B$_{8}$P$_{6}$SbAs [Amm2], uniaxial [001] strain of -1.2% by PBEsol => effective mass of electrons 0.30 mₑ
CaAuO$_{2}$ [Cmmm], in the SrAuO$_{2}$ lattice by MS2 => density of states within about 0.2 eV of the Fermi energy 0.066 states/eV per atom
Tl2WBr6 [Fm-3m], -1% biaxial strain in the (111) plane by HSE06 (remark: doubtful: the cell isn't fully relaxed) => calculated energy gap 0.2 eV
C30H12O4 [P-1] by HSE06+D3 => calculated lowest direct bandgap 2.193 eV; vs experiment: C30H12O4 (P-1): optical gap 2.2 eV (film, UV-vis absorption onset)
Cu$_{4}$Zn$_{5}$ [I4/mmm] by r2SCAN => lattice parameter a 8.150 Å, lattice parameter c 3.439 Å, mass density 8.449 g/cc, ⟨d$_{NN}$⟩ 2.556 Å
Rb$_{2}$NiF$_{5}$ [P4/mmm], ferromagnetic configuration by HSE06 => highest spin magnetic moment among all atomic sites 0.927 Bohr magnetons
MnPt$_{4}$Cd$_{3}$ [Pmmm] by r2SCAN => calculated energy gap 0.0 eV
MnRhNiGa [Pmmm] by LDA => formation energy per atom -0.3 eV per atom